First-principles data

NiPt2Sc in No. 123
functional: HSE06
formation energy from the elements: -1.05 eV per atom

PtAu2Zn in P4mm
functional: HSE06
remark: doubtful: it includes the strain energy of another functional's geometry
formation energy from the elements: -0.27 eV per atom

IrNiMg2 in No. 225
functional: LDA
formation energy from the elements: -0.21 eV per atom

GaInZn2Ti2 in No. 187
functional: PET-OMAD-S (machine-learned potential)
formation energy from the elements: -0.23 eV per atom

fluorite CaF2
functional: RPA@r²SCAN
formation energy from the elements: -4.19 eV per atom
lab value: formation enthalpy = -1219.6 kJ/mol

antiperovskite Mg3NBi
functional: LDA
formation energy from the elements: -0.61 eV per atom

Rb2K2LiF5 in No. 12
functional: PET-MAD-S 1.6+D3(BJ) (machine-learned potential)
formation energy from the elements: -2.92 eV per atom

NiSi in No. 225
functional: r²SCAN
formation energy from the elements: 0.12 eV per atom
lab value: NiSi (Pnma): formation enthalpy = -86.3 kJ/mol

Zr2MgAl in Cmmm
functional: PBEsol
formation energy from the elements: -0.19 eV per atom

Pb2TiZr3O4 in No. 38
functional: HSE06
formation energy from the elements: -2.13 eV per atom

AlRbPH in No. 186
functional: PET-OMat-S (machine-learned potential)
formation energy from the elements: -0.48 eV per atom

Al2NaKSi2 in No. 99
functional: HSE06
remark: doubtful: it includes the strain energy of another functional's geometry
formation energy from the elements: -0.10 eV per atom

GaInCo4Y4 in No. 12
functional: PBEsol
formation energy from the elements: -0.37 eV per atom

W2IrRu in I4/mmm
functional: r²SCAN
formation energy from the elements: -0.12 eV per atom

ordered Nb3Te0.5Se0.5 in No. 200
functional: PBEsol
formation energy from the elements: -0.23 eV per atom

PbCdSe2 in No. 123
functional: rVV10
formation energy from the elements: -0.48 eV per atom

ScLaSe2 in No. 123
functional: PBEsol
formation energy from the elements: -1.71 eV per atom

MgCaBa2C4O12 in No. 6
functional: HSE06
remark: doubtful: it includes the strain energy of another functional's geometry
formation energy from the elements: -2.30 eV per atom

InYO3 in No. 8
functional: SevenNet-0+D3(BJ) (machine-learned potential)
formation energy from the elements: -2.62 eV per atom

SbFeO3 in Pm
functional: TM
remark: not the ground state
formation energy from the elements: -1.28 eV per atom

ZrPbPtS6 in P3m1
functional: r²SCAN+rVV10+SOC
formation energy from the elements: -0.82 eV per atom

LuBa2O3F in No. 129
functional: r²SCAN+D3(BJ)-ATM
remark: doubtful: it includes the strain energy of another functional's geometry
formation energy from the elements: -3.54 eV per atom

Zn2In in Pmmn
functional: LDA
formation energy from the elements: 0.14 eV per atom

Mo3NbTa in No. 107
functional: SevenNet-0 (machine-learned potential)
formation energy from the elements: -0.22 eV per atom

Pt4VMnTa2 in No. 65
functional: PBEsol
formation energy from the elements: -0.60 eV per atom

NbSb2 in No. 71
functional: LDA
remark: doubtful: it includes the strain energy of another functional's geometry
formation energy from the elements: 0.39 eV per atom

Mn6ZnGaSn4 in P6/mmm
functional: r²SCAN
remark: doubtful
formation energy from the elements: 0.02 eV per atom

Ag4Mg2Sr5Ba in No. 139
functional: rev-vdW-DF2
formation energy from the elements: -0.20 eV per atom

AuCuBeSiSe4 in No. 82
functional: r²SCAN
formation energy from the elements: -0.36 eV per atom

Cd5Pt in No. 189
functional: r²SCAN
formation energy from the elements: -0.16 eV per atom

AuSi2P3 in No. 44
functional: r²SCAN
formation energy from the elements: -0.18 eV per atom

Ir2CuPtAl4 in C222
functional: r²SCAN+SOC
formation energy from the elements: -0.82 eV per atom